Computed values

BeP₂ (C2/c), Ir-for-P substitution (site 1 of 5), substituted fraction x = 1/16
functional: r2SCAN+rVV10
calculated widest gap near the Fermi level: 0.855 eV
calculated gap between filled and empty levels: 0.855 eV

fergusonite YNbO₄, Li-for-Nb substitution, substituted fraction x = 1/8
functional: SCAN0
remark: doubtful
calculated widest gap near the Fermi level: 3.921 eV
observed: undoped YNbO4 (monoclinic fergusonite, C2/c): band gap = 4.56 eV (powder, 300 K, diffuse reflectance)

ordered In₀.₂₅Ga₀.₁₂₅Al₀.₆₂₅As (Pm), Zn-for-Al substitution (site 5 of 5), substituted fraction x = 1/10
functional: HSE06
calculated widest gap near the Fermi level: 1.486 eV
calculated gap between filled and empty levels: 0.000 eV

LiTaIrAl (F4̄3m), neutral missing Ta atom, cell size N_atoms = 32
functional: HSE06
calculated widest gap near the Fermi level: 0.760 eV
calculated gap between filled and empty levels: 0.000 eV

AgCo2GaF8 (Cmmm), Zn substituting for Ag, 1 in 4
functional: vdW-DF2
remark: not the ground state
calculated widest gap near the Fermi level: 0.461 eV
calculated gap between filled and empty levels: 0.000 eV

ordered In₀.₂Ga₀.₈P₀.₈Sb₀.₂ (Imm2), neutral antisite Ga on the P sublattice (next to 4 Ga), cell size N_atoms = 30
functional: PBEsol
calculated widest gap near the Fermi level: 0.278 eV
calculated gap between filled and empty levels: 0.000 eV

MgLu2TiO6 (P21/c)
functional: HSE06
calculated widest gap near the Fermi level: 5.006 eV
calculated gap between filled and empty levels: 5.006 eV

RbKSe₅ (Cm), neutral missing Rb atom, cell size N_atoms = 28
functional: HSE06
calculated widest gap near the Fermi level: 1.557 eV

zinc-blende CdSe (F-43m), Ge substituting for Cd, 1 in 16
functional: sX-LDA
calculated widest gap near the Fermi level: 0.958 eV
calculated gap between filled and empty levels: 0.958 eV
observed: undoped CdSe (zincblende, F-43m): band gap = 1.7 eV (300 K)

Ruddlesden-Popper Ba₂SnO₄, Ti-for-Sn substitution, substituted fraction x = 1/5
functional: HSE06
calculated widest gap near the Fermi level: 4.747 eV
calculated gap between filled and empty levels: 4.747 eV

hexagonal delafossite ScCuO₂
functional: r2SCAN+D3(BJ)-ATM
calculated widest gap near the Fermi level: 2.572 eV
calculated gap between filled and empty levels: 2.572 eV
observed: ScCuO2 (phase not stated): band gap = 3.5 eV

Li2TaBiO6 (R3), Ti substituting for Ta, 1 in 4
functional: HSE06
remark: doubtful: the run may have ended in a false, metastable or unconverged electronic or spin state
calculated widest gap near the Fermi level: 2.413 eV
calculated gap between filled and empty levels: 0.000 eV
largest spin moment on one atom: 0.281 μB

kawazulite (Bi₂Te₂Se), As-for-Bi substitution, substituted fraction x = 1/14
functional: GW (G0W0@r2SCAN)
calculated widest gap near the Fermi level: 0.632 eV
calculated gap between filled and empty levels: 0.632 eV
observed: Bi2Te2Se (R-3m): band gap = 0.3 eV (n-type)

ordered In₀.₇₅Al₀.₂₅P₀.₅As₀.₅ (C2), neutral antisite Al on the As sublattice, cell size N_atoms = 32
functional: HSE06
remark: doubtful
calculated widest gap near the Fermi level: 0.585 eV
net spin moment of the cell: 0.000 μB

ScGeSb₃Te₇ (P3m1)
functional: HSE06
calculated widest gap near the Fermi level: 0.590 eV
calculated gap between filled and empty levels: 0.590 eV

ordered PbS₀.₅Se₀.₂₅Te₀.₂₅ (R3̄m)
functional: PBEsol
calculated widest gap near the Fermi level: 0.301 eV
calculated gap between filled and empty levels: 0.301 eV

CaIrO3-type NaZnF₃, neutral antisite Zn on the Na sublattice, cell size N_atoms = 30
functional: DD-RSH-CAM
calculated widest gap near the Fermi level: 6.851 eV
calculated gap between filled and empty levels: 2.827 eV
net spin moment of the cell: 1 μB
largest spin moment on one atom: 0.425 μB

IrN2 (P21/c), As substituting for N (site 1 of 2), 1 in 32
functional: PBE0
calculated widest gap near the Fermi level: 1.574 eV
calculated gap between filled and empty levels: 1.574 eV

MgBeSe₂ (I4̄2d), Sb-for-Se substitution, substituted fraction x = 1/16
functional: HSE06
calculated widest gap near the Fermi level: 1.472 eV
calculated gap between filled and empty levels: 0.777 eV
net spin moment of the cell: 1 μB
largest spin moment on one atom: 0.467 μB

ordered Mg₀.₂Hg₀.₄Zn₀.₄Se (I4̄m2), Cu-for-Zn substitution, substituted fraction x = 1/10
functional: DD-r2SCANH
calculated widest gap near the Fermi level: 0.765 eV
net spin moment of the cell: 1 μB
largest spin moment on one atom: 0.272 μB

wurtzite-stannite MgCu₂SiS₄, Pb-for-Si substitution, substituted fraction x = 1/4
functional: r²SCAN
remark: doubtful
calculated widest gap near the Fermi level: 1.492 eV
observed: undoped MgCu2SiS4 (Pmn21): band gap = 3.2 eV (powder, UV/Vis/NIR diffuse reflectance)

Cd4STe3 (Pmm2), Cl substituting for Te (site 2 of 2), 1 in 12
functional: TM
calculated widest gap near the Fermi level: 0.654 eV
calculated gap between filled and empty levels: 0.000 eV

pyrite PtN₂, Ge-for-N substitution, substituted fraction x = 1/16
functional: DD-r2SCANH
remark: doubtful
calculated widest gap near the Fermi level: 0.565 eV
net spin moment of the cell: 0.250 μB
largest spin moment on one atom: 0.015 μB

PbS2 (Pa-3), Al substituting for Pb, 1 in 16
functional: AM05
calculated widest gap near the Fermi level: 0.520 eV
calculated gap between filled and empty levels: 0.000 eV